Simulation summary

According to PBEsol, the (11-20) surface of GaAlN2 (P3m1) (7.9 Å film) has a computed smallest direct gap of 2.145 eV.
According to r2SCAN+D3(BJ), a 2D sheet of InTe (P6_3/mmc) (3 layers) has an electron affinity of 4.18 eV.
At the PBE+D3(BJ) level, Si2CO2 (I-4m2) shows a lattice constant a of 2.941 Å, a lattice constant c of 12.39 Å, a density of 3.105 g/cm³, a mean distance to the nearest neighbour of 1.716 Å and a mean spacing of the layers of 6.196 Å.
According to r2SCAN, a 2D sheet of PbSb2Te4 has a lattice constant a of 4.377 Å, a mean distance to the nearest neighbour of 3.095 Å, a height between the outermost atoms of 11.21 Å and a mean distance from Sb to its 6 nearest neighbours of 3.104 Å.
At the BLYP level, Bi_Te in PbTe (Fm-3m) (1 in 16) (remark: doubtful: it includes the strain energy of another functional's geometry) shows a substitution energy of 1.62 eV.
At the PBE level, the (100) surface of Fe5Ni2 (C2/m) (4.1 Å film) (remark: doubtful: it includes the strain energy of another functional's geometry) shows a surface energy of 2.61 J/m2.
According to PBE+D3(BJ), Cd_Cu in SnCuO2 (P4mm) (1 in 8) has a substitution energy of -1.23 eV.
At the PBE+D3(BJ) level, Sn substituting for Al (site 3 of 4) in Al4TeSeS2 (P3m1) (1 in 16) (remark: doubtful) shows a net spin moment of the cell of 0.095 μB and a largest spin moment on one atom of 0.010 μB.
When bulk GaN (2H, P63mc) is measured, the band gap is 3.44 eV (direct). At the LDA level, the (10-10) surface of wurtzite GaN (8.4 Å film) shows a computed band gap of 1.46 eV.
According to LDA, the (11-20) surface of ordered Ta0.5Nb0.5N (P-6m2) (4.4 Å film) has a work function of 4.24 eV.
Measurements on CuInSe2 (I-42d) find an ionisation energy of 5.65 eV (single crystal, (011) face, photoelectron spectroscopy). At the r2SCAN level, the (110) surface of α-CuInSe2 (8.2 Å film) shows an ionization energy of 5.16 eV.
According to PBEsol, Rb4MoSe2S2 (Cmm2) has a net magnetic moment of 0.22 μB/atom.
According to B3LYP, neutral V_Zn in ordered Mg0.75Zn0.25O (Cmmm) (32-atom cell) has a computed gap between filled and empty levels of 0.000 eV, a net spin moment of the cell of 2 μB and a largest spin moment on one atom of 0.236 μB.
According to PBEsol, Cd4MnTe5 (I-4) has a largest spin moment on one atom of 4.150 μB.
At the PBE+D3(BJ) level, the (110) surface of zinc-blende HgSe (F-43m) (11.1 Å film) (remark: doubtful: it includes the strain energy of another functional's geometry) shows a surface energy of 0.31 J/m2.
At the LDA level, a thin (001)-oriented layer of Co3Se4 (about 11 Å thick, with S for the outermost Se) shows a work function of 5.52 eV.
At the LDA level, Bi_Ge in chalcopyrite MgGeP2 (1 in 8) shows a substitution energy of 1.86 eV.
According to r2SCAN, Sr_Ba in C15 Laves phase BaRh2 (1 in 8) has a substitution energy of -0.43 eV.
In the lab, GaS (P63/mmc) shows an ionisation energy of 6.5 eV. At the r2SCAN+D3(BJ) level, a sheet of β-GaS (P63/mmc) (3 layers) shows an ionization energy of 6.08 eV.
At the PBEsol level, Sn_Sb in Au5Sb (R32) (1 in 4) (remark: doubtful) shows a density of states within about 0.4 eV of the Fermi level of 0.294 states/eV per atom.
At the HSE06 level, Si_Ga in cubic GaP (12.5% Si) (remark: doubtful) shows a net spin moment of the cell of 0.000 μB and a largest spin moment on one atom of 0.000 μB.
At the WC level, ordered Ba0.5Ca0.5LiZn (Amm2) shows a density of states within about 0.4 eV of the Fermi level of 0.699 states/eV per atom.
At the PBE level, the (100) surface of AlB2N3 (Imm2) (6.8 Å film) shows an ionization energy of 5.52 eV.
At the PBEsol level, Ga_Co in costibite CoSbS (1 in 8) shows a lattice constant a of 3.626 Å, a lattice constant b of 4.860 Å, a lattice constant c of 5.818 Å, a mean distance from the doped site to its 6 nearest neighbours of 2.558 Å and a change in volume per atom of 3.853 %.